- cubic HoSb in Fm-3m: PET-OMat-S (machine-learned potential) volume per atom 29.5 Å^3/atom [observed: volume = 28.79 Å³/atom (diffraction)]
- orthorhombic LaNi2SbN in Cmcm: PBEsol volume per atom 15.9 Å^3/atom
- monoclinic HfRu2FeC in C2/m: PET-OMat-S (machine-learned potential) volume per atom 12.8 Å^3/atom
- Au4Ag5In in C2/m: SevenNet-l3i5 (machine-learned potential) volume per atom 18.4 Å^3/atom